Calculated properties

DFT (PBEsol) gives Ca2NiAuN [P4/mmm] (remark: without LO-TO splitting) a highest zone-center phonon of 785 cm-1.

DFT (PBEsol) gives tolovkite (IrSbS) [P213] (remark: without LO-TO splitting) a highest zone-center phonon of 356 cm-1.

r2SCAN meta-GGA predicts that wurtzite InAs [P63mc] (+1.6% uniaxial strain along [0001], other dimensions held) (remark: without LO-TO splitting) has a highest zone-center phonon of 208 cm-1. In experiments on InAs (P63mc), the highest zone-centre phonon is 217.2 cm⁻¹ (nanostructure, 78 K, Raman scattering).

MACE-MPA-0 (machine-learned potential) predicts that PdSe<sub>2</sub>F [C222<sub>1</sub>] (remark: without LO-TO splitting) has a highest zone-center phonon of 289 cm-1.

DFT (PBEsol) predicts that BeHg3TeS3 [R3m] (remark: without LO-TO splitting) has a highest zone-center phonon of 505 cm-1.

PET-OMAD-S (machine-learned potential) predicts that SrCu2Ga [C2/m] (remark: without LO-TO splitting) has a highest zone-center phonon of 225 cm-1.

CHGNet 0.3.0 (machine-learned potential) predicts that MoB3 [R-3m] (+2.4% biaxial strain in the (0001) plane, other dimensions held) (remark: without LO-TO splitting) has a highest zone-center phonon of 719 cm-1.

DFT (PBEsol) gives Ga<sub>2</sub>Cu<sub>2</sub>ScY [P-3m1] (at 6 GPa) (remark: without LO-TO splitting) a highest zone-center phonon of 263 cm-1.